Computed values

r2SCAN run on magnesium gallium tin nitride MgGa₂SnN₄ (space group Pmn2₁) (remark: without LO-TO splitting) finished: maximum zone-center phonon frequency (no LO-TO splitting) = 692 1/cm
r2SCAN run on CaLaZn₁₀ intermetallic (space group P6/mmm), spin-orbit: if heavy finished: electrical resistivity of a square nanowire 8 nm wide at 300 K (r2SCAN, with any SOC correction) = 22.8 μΩ-cm
r2SCAN run on lithium tantalum oxide LiTaO₃ (space group Pnma) finished: enthalpy of formation = -2.83 eV per atom [experimental value: LiTaO3 (rhombohedral, R3c): formation enthalpy -1416 kJ/mol, or -2.935 eV/atom (powder, 298 K, oxide melt solution calorimetry with thermochemical cycle)]
r2SCAN run on Sc2(SO4)3 (space group R-3c) finished: enthalpy of formation = -2.25 eV per atom [experimental value: Sc2(SO4)3 (R-3): formation enthalpy -881 kcal/mol, or -2.247 eV/atom (298 K, solution calorimetry)]
Meep, on r²SCAN run on barium silver arsenide BaAg₂As₂ (space group I4/mmm) finished: polarization extinction ratio (PER) of the wire grid at 193 nm = 16.8 dB, wire-grid polarizer transmittance at 193 nm = 27 %
r²SCAN+rVV10 run on Sc7In3 (space group Cmmm), wavelength: 633, thickness: 10 finished: minimum plasma frequency over polarization directions = 1.00 eV, ratio of the two largest principal plasma energies (smaller/larger) = 0.59, reflectance R at λ = 633 nm = 58 %, −ε1/ε2 at 633 nm = 0.41, L* = 76, a* (+ red, − green) = 3
r²SCANh run on PbSb2O6-type CaSb₂O₆ (space group P3̄1m) finished: static dielectric constant κ = 8.6
r2SCAN run on Sr₂LaSbO₆ (space group P2₁/c), (113̄) surface plane finished: surface formation energy = 1.07 J/m^2
r2SCAN run on Sc₂SbS (space group Pnma) finished: bulk modulus K = 83 GPa
HSE06 run on calcium tin oxide Ca₆SnO₈ (space group Fm3̄m) finished: enthalpy of formation = -2.78 eV per atom
r2SCAN run on Mn3As (space group Cmcm), (010) surface finished: workfunction = 3.57 eV
an optimally tuned hybrid (PBE-based) run on antipolar orthorhombic ZrO₂ finished: tuned short-range Hartree–Fock exchange fraction = 24.8 %, second central moment of the Wannier function used in the tuning procedure = 1.10 Å²